DFT results

RhPtAl2 (space group P4/mmm, no. 123) by GGA-PBE (remark: without LO-TO splitting) => highest phonon wavenumber at q = 0 (without LO–TO splitting) 375 cm-1
lead(II) telluride, free-standing 2D crystal by GGA-PBEsol (remark: without LO-TO splitting) => highest phonon wavenumber at q = 0 (without LO–TO splitting) 144 cm-1
potassium palladium(II) chloride (space group P4/mmm, no. 123), -0.75% biaxial strain in the (001) plane by r2SCAN meta-GGA (remark: without LO-TO splitting) => highest phonon wavenumber at q = 0 (without LO–TO splitting) 325 cm-1; vs measured: unstrained K2PdCl4 (P4/mmm): highest zone-centre phonon 332 cm⁻¹ (powder, far-infrared spectrum)
strontium disilicide (space group P-3m1, no. 164) by GGA-PBE (remark: without LO-TO splitting) => highest phonon wavenumber at q = 0 (without LO–TO splitting) 402 cm-1
Ni2InGe (space group Fm-3m, no. 225) by MACE-MPA-0 (machine-learned potential) (remark: without LO-TO splitting) => highest phonon wavenumber at q = 0 (without LO–TO splitting) 167 cm-1
LiRuN (space group P63mc) by TPSS (remark: doubtful; without LO-TO splitting) => highest phonon wavenumber at q = 0 (without LO–TO splitting) 611 cm-1
rocksalt titanium monocarbide by GGA-PBEsol (remark: without LO-TO splitting) => highest phonon wavenumber at q = 0 (without LO–TO splitting) 541 cm-1
w-boron nitride by PET-OMat-S+D3(BJ) (machine-learned potential) (remark: without LO-TO splitting) => highest phonon wavenumber at q = 0 (without LO–TO splitting) 1124 cm-1; vs measured: BN (hexagonal, P63/mmc): highest zone-centre phonon 1370 cm⁻¹ (Lorentz oscillator parameters from literature infrared data)
rhombohedral aluminium carbide by GGA-PBE (remark: without LO-TO splitting) => highest phonon wavenumber at q = 0 (without LO–TO splitting) 845 cm-1; vs measured: highest zone-centre phonon 864 cm⁻¹ (the highest of six Raman-active modes, at room temperature, by Raman spectroscopy, on a powder)
cubic CsPbCl3 (space group Pm-3m) by PET-OMat-S (machine-learned potential) (remark: without LO-TO splitting) => highest phonon wavenumber at q = 0 (without LO–TO splitting) 110 cm-1
CsTlI2 (space group P-3m1, no. 164) by GGA-PBE (remark: without LO-TO splitting) => highest phonon wavenumber at q = 0 (without LO–TO splitting) 64 cm-1
ordered Sn0.5Ge0.5O2 (space group Cmmm, no. 65), at 7.5 GPa by rigid-ion Morse (force field) (remark: without LO-TO splitting) => highest phonon wavenumber at q = 0 (without LO–TO splitting) 957 cm-1
GeTiO3 (space group P4mm, no. 99) by GGA-PBEsol (remark: without LO-TO splitting) => highest phonon wavenumber at q = 0 (without LO–TO splitting) 815 cm-1
Sc2O3 (space group R3m) by SevenNet-0 (machine-learned potential) (remark: without LO-TO splitting) => highest phonon wavenumber at q = 0 (without LO–TO splitting) 594 cm-1; vs measured: Sc2O3 (Ia-3): highest zone-centre phonon 669 cm⁻¹ (powder, Raman)
AuScTe2 (space group R3m, no. 160) by GGA-PBE (remark: without LO-TO splitting) => highest phonon wavenumber at q = 0 (without LO–TO splitting) 261 cm-1
SnO (space group Pmn21), +1% biaxial strain in the (010) plane by PBE+D3(BJ) (remark: without LO-TO splitting) => highest phonon wavenumber at q = 0 (without LO–TO splitting) 466 cm-1
CaSnO2 (space group P4mm, no. 99) by rVV10 (remark: without LO-TO splitting) => highest phonon wavenumber at q = 0 (without LO–TO splitting) 448 cm-1
Ag2AuSn (space group P3m1, no. 156) by PET-OMat-S (machine-learned potential) (remark: without LO-TO splitting) => highest phonon wavenumber at q = 0 (without LO–TO splitting) 148 cm-1
LaScSb4 (space group Amm2) by PET-OMat-S (machine-learned potential) (remark: without LO-TO splitting) => highest phonon wavenumber at q = 0 (without LO–TO splitting) 164 cm-1
rocksalt tin monophosphide (space group Fm-3m, no. 225) by r2SCAN meta-GGA (remark: without LO-TO splitting) => highest phonon wavenumber at q = 0 (without LO–TO splitting) 115 cm-1
La2Ir2Ga3Sb3 (space group Cm, no. 8) by PET-MAD-S 1.6 (machine-learned potential) (remark: without LO-TO splitting) => highest phonon wavenumber at q = 0 (without LO–TO splitting) 235 cm-1
cubic strontium titanium oxide, -1% uniaxial strain along [001] by GGA-PBE (remark: without LO-TO splitting) => highest phonon wavenumber at q = 0 (without LO–TO splitting) 527 cm-1; vs measured: unstrained SrTiO3 (cubic perovskite, Pm-3m): highest zone-centre phonon 546.1 cm⁻¹ (single crystal, 300 K, FTIR reflectivity)
ordered NaAlSi0.5Sn0.5 (space group P4mm, no. 99) by PET-OMat-S (machine-learned potential) (remark: without LO-TO splitting) => highest phonon wavenumber at q = 0 (without LO–TO splitting) 323 cm-1
ordered Hg0.5Zn0.5S (space group P3m1, no. 156) by GGA-PBE (remark: without LO-TO splitting) => highest phonon wavenumber at q = 0 (without LO–TO splitting) 306 cm-1